First-principles data

| crystal | space group | experiment | functional | volume [Å³ per atom] |
|---|---|---|---|---|
| MgS | No. 186 | MgS (Fm-3m): volume = 17.61 Å³/atom (diffraction) | SevenNet-0 (machine-learned potential) | 23.1 |